| compound | symmetry | system | theory | result | measured |
|---|---|---|---|---|---|
| NaHg$_2$InTe$_4$ | I-42m, #121 | face: (0 0 1) | r2SCAN+rVV10 | mean surface energy of the equilibrium shape 0.25 J/m²; flatness of the equilibrium shape 1.44; elongation of the equilibrium shape 1; formation energy of a 5 nm particle -0.339 eV per atom | - |
| Zr$_3$TaC$_4$ | Pm-3m, #221 | - | DFT (r2SCAN) | formation energy -0.9 eV/atom | - |
| Cs$_{12}$Ag$_5$CuGeTa$_5$Te$_5$S$_{19}$ | P1, #1 | - | r2SCAN+rVV10 | volume 33 Å³/atom | - |
| CaTa$_2$O$_4$(010) surface | Pmm2, #25 | - | DFT (r2SCAN) | surface energy 1.0 J/m2 | - |
| Cu$_4$TiTe$_4$ | P-43m, #215 | - | hybrid DFT (HSE06) | computed band gap 1.7 eV | - |
| InCrS$_2$ | P2/c, #13 | - | DFT (r2SCAN) | largest atomic moment 2.64 μB; magnetisation 0.00 T; size of the spin polarisation at Fermi level 0.00 %; lead of parallel spins over the best other order -8 meV per magnetic atom | - |
| LuNi | Cmcm, #63 | - | DFT (r2SCAN) | formation energy -0.5 eV/atom | LuNi (Pnma): formation enthalpy -95 kJ/mol, or -0.49 eV per atom (give or take 0.023, by high-temperature direct synthesis calorimetry) |
| Ba3SnTe5 | P63 | - | r2SCAN+rVV10 | density 5.66 g/cm³; cohesive energy 3.97 eV/atom; states at Fermi level 0.472 per eV per atom | - |
| PbTa2S4 | Pmc21 | - | DFT (r2SCAN) | volume 21 Å³/atom | - |
| HgCdIn$_4$Se$_8$ | F-43m, #216 | - | r2SCAN+rVV10 | volume 26 Å³/atom | - |
| Al3ErIr2 (11-21) surface | P6/mmm, No. 191 | - | DFT (r2SCAN) | surface energy 1.7 J/m2 | - |
| Rb$_9$NaCu$_2$O$_6$ | C2/m, #12 | - | DFT (r2SCAN) | volume 24 Å³/atom | - |
| La$_2$Hf$_2$O$_5$S$_2$ | I4/mmm, #139 | - | DFT (r2SCAN) | density 6.62 g/cm³; energy above competing phases -11 meV/atom; cohesive energy 7.15 eV/atom | - |
| Li$_7$SrCo$_{10}$Al$_{12}$ | Amm2, #38 | - | DFT (r2SCAN) | formation energy -0.4 eV/atom | - |
| BeSiP2 | Pna21 | - | HSE06 with spin-orbit coupling | excess of the least direct gap over the band gap by HSE06 with spin-orbit coupling 0.20 eV; narrowing of HSE06's band gap by spin-orbit coupling 0.02 eV | - |
| Ca$_2$Mg$_2$ThGe$_3$O$_{12}$ | I4$_1$/acd, #142 | - | a hybrid's calculation of manganese's light (HSE06 ΔSCF on r2SCAN+U's structure, scaled to measurement) | energy of Mn²⁺'s emission 1.7 eV | - |
| CuNbSe$_2$ | Pnnm, #58 | - | hybrid DFT (HSE06) | computed band gap 0.2 eV | - |
| Pt7Cu3Al2 | C2/m | - | DFT (r2SCAN) | density 15.65 g/cm³; energy above competing phases 161 meV/atom; cohesive energy 5.29 eV/atom; states at Fermi level 0.53 per eV per atom | - |
| Fe$_2$SiB$_2$ | P4/mbm, #127 | - | DFT (r2SCAN) | formation energy -0.1 eV/atom | - |
| Co$_5$Pt$_4$ | Cmcm, #63 | - | DFT (r2SCAN) | bulk modulus 225 GPa | - |
| CdRh$_2$S$_4$ | Fd-3m, #227 | - | DFT (r2SCAN) | formation energy -0.7 eV/atom | - |
| PbPdO$_3$ | R-3, #148 | - | HSE06+D3 | computed band gap 2.3 eV | - |
| ScTa$_3$C$_3$(310) surface | I4$_1$32, #214 | - | DFT (PBEsol) | work function 3.6 eV | - |
| Ca$_3$V$_2$O$_8$ | C2/m, #12 | - | DFT (r2SCAN) | net magnetic moment 0.0 μB/atom | - |